DFT results

formula  symmetry  case  observed  functional  remark  result
PtPdSi$_{2}$  P2$_{1}$/m  (010) face, 7.1 Å film  -  vdW-DF-cx  doubtful: it includes the strain energy of another functional's geometry  surface formation energy 1.94 J/m2
Ba$_{2}$SnTiO$_{6}$  Fm$\bar{3}$m  Sc dopant on a Sn site, 1 in 4  -  PET-OMat-S (machine-learned potential)  -  substitution energy -3.64 eV
CuIn$_{4}$  Ccce  (110) face, 8.2 Å film  -  r2SCAN+rVV10  -  E$_{vac}$ − E$_{F}$ 4.04 eV
In4O3Te3  P1  neutral H interstitial, 30-atom cell, from the pure elements  -  DFT-r2SCAN  -  E$_{f}$ 0.26 eV
Ni$_{5}$PtSi$_{3}$  Amm2  -  -  MACE-MPA-0 (machine-learned potential)  doubtful: it relaxed to a cell whose proportions differ from the given one's by over 8%  bulk modulus K 183 GPa
Ni3Sn2  Pnma  (100) surface, 10.6 Å film  -  DFT-r2SCAN  -  E$_{vac}$ − E$_{F}$ 4.64 eV
ordered AlP$_{0.75}$As$_{0.25}$  Amm2  Sn dopant on a P site (site 2 of 2), 1 in 18  -  DFT (LDA)  doubtful: the moment doesn't fit the electron count, so bands are partly filled on this k-mesh  M$_{tot}$ per cell 0.501 μB; largest on-site spin moment 0.191 μB
CoNiSi$_{4}$  C2/m  (100) face, 18.5 Å film  -  DFT-PBEsol  -  E$_{vac}$ − E$_{F}$ 4.95 eV
Pb3Sn3S3TeSe2  Cm  -  -  r2SCAN+rVV10  -  volume 27.5 Å³/atom
1T-SnSe2  P-3m1  sheet, 2 layers  -  PBE+D3  -  harmonic average of the effective mass of holes over crystal directions 0.320 m_0
Ga$_{2}$NP  P3m1  (11$\bar{2}$0) face, 7.1 Å film  -  DFT-PBE  -  conduction band minimum below the vacuum level 4.31 eV
SrCu2Sb2  P4/nmm  (100) surface, 11.3 Å film  -  DFT-r2SCAN  -  electronic DOS in a window of about ±0.2 eV centered on the Fermi energy 0.288 states/eV per atom
Hf$_{3}$As$_{2}$  C2/m  -  -  DFT-PBE  doubtful: it includes the strain energy of another functional's geometry  E$_{form}$ -0.82 eV per atom
NbWS4  Cm  sheet, 3 layers  -  DFT-PBEsol  -  theoretical E$_{g}$ 0.00 eV
WMoSeS2Te  -  sheet  -  DFT-PBEsol  doubtful  ionization potential 5.95 eV
corundum-type titanium(III) oxide  R$\bar{3}$c  -  volume 10.53 Å³/atom (diffraction)  DFT-PBEsol  -  volume 10.2 Å³/atom
In4PAs2Sb  P3m1  neutral In vacancy (next to 3 As and 1 Sb), 32-atom cell  -  DFT-PBEsol  -  theoretical occupied-unoccupied gap 0.000 eV
ordered Ta$_{0.5}$Nb$_{0.5}$C  R$\bar{3}$m  O dopant on a C site, 1 in 14  -  DFT-r2SCAN  -  lattice constant a 3.165 angstrom; unit-cell parameter c 15.55 angstrom; average distance from the dopant site to its 6 nearest neighbors 2.375 angstrom; relative variation of the volume per atom 0.355 %
Y4Sc2In2SN7  Imm2  far pair  -  r2SCAN+rVV10  doubtful  pair interaction energy (negative = attractive) 0.116 eV
tungsten sulfoselenide (WSeS)  C2/m  two-dimensional crystal, 2 layers  -  r2SCAN+D3(BJ)-ATM  -  energy of cleavage 0.32 J/m2
RbNaLi2O2  Pmn21  (100) surface, 5.2 Å film  -  SCAN  -  ionization potential 2.74 eV
SnGe$_{5}$  Imm2  (010) face, 18.5 Å film, hydrogen-capped  -  DFT-PBEsol  -  excess energy per unit surface area vs. the bulk and free H$_{2}$ molecules 0.385 J/m2
wurtzite lithium fluoride  -  O dopant on a F site, 1 in 18  -  DFT-PBEsol  -  substitution energy 4.48 eV
PdSeS  P21/c  As substituting for S, 1 in 8  -  DFT-r2SCAN  doubtful: it includes the strain energy of another functional's geometry  substitution energy 0.27 eV
SnSi5Ge6  Pm  -  -  DFT-PBEsol  -  mean bond length at the Ge site for 4-fold coordination 2.441 angstrom
KSbS2  C2/c  (001) surface, 14.6 Å film  -  DFT (LDA)  -  conduction band minimum below the vacuum level 3.71 eV
GeSi$_{2}$N$_{4}$  Pm  -  -  DFT-PBEsol  doubtful  E$_{form}$ -0.81 eV per atom
Ba$_{2}$SrCl$_{6}$  P$\bar{6}$2m  -  -  DFT-PBEsol  -  polycrystalline transverse sound velocity 2.122 km s⁻¹; elastic-constant Debye temperature T$_{D}$ 236.1 K
ordered Sn$_{0.125}$Si$_{0.375}$Ge$_{0.5}$  P$\bar{4}$3m  -  -  DFT (LDA)  -  volume 22.4 Å³/atom
Cd$_{3}$SeTe$_{2}$  Imm2  -  -  WC  doubtful: it includes the strain energy of another functional's geometry  E$_{form}$ -0.40 eV per atom
Ti$_{2}$PdZn  P4/mmm  (110) face, 9.0 Å film  -  revPBE  doubtful: it includes the strain energy of another functional's geometry  surface formation energy 1.35 J/m2
GeSi$_{2}$O$_{6}$  C2  Al dopant on a Si site, 12.5% Al  -  DFT-PBEsol  -  M$_{tot}$ per cell 1 μB; largest on-site spin moment 0.153 μB